DFT results

Calculations on IrCo9Al2 [P-3m1] (2.5 GPa) with PBEsol yield a unit-cell parameter a of 3.958 Å, a length of lattice vector c of 9.761 Å, a mass density of 9.736 g/cm^3, a mean nearest-neighbour (NN) spacing of 2.369 Å and an Ir-site bond length averaged over the 14 nearest neighbours of 2.591 Å.

Calculations on monoclinic WO3 [P21/c] (+1.5% biaxial strain parallel to (001)) with PBE yield a unit-cell parameter a of 7.858 Å, a b-axis lattice constant of 7.666 Å, a length of lattice vector c of 7.686 Å, a mass density of 6.652 g/cm^3, a mean nearest-neighbour (NN) spacing of 1.811 Å and a shortest O nearest-neighbour distance of 1.793 Å. Experiment gives WO3 (monoclinic, P21/c) a = 7.297, b = 7.528, c = 7.68 Å (powder, P21/n setting, XRD Rietveld refinement, on the paper's own axes). Experiment gives unstrained WO3 (monoclinic, P21/c) a density of 7.2 g/cm³.

Calculations on Pb5C3Ge2 [P3m1] with LDA (remark: doubtful: it includes the strain energy of another functional's geometry) yield an E_f of 1.09 eV per atom.

Calculations on niccolite (NiAs) with LDA yield a N(E) within ~0.2 eV of EF of 0.605 states/eV per atom and an average electron speed at the Fermi level of 5.248 10⁵ m/s.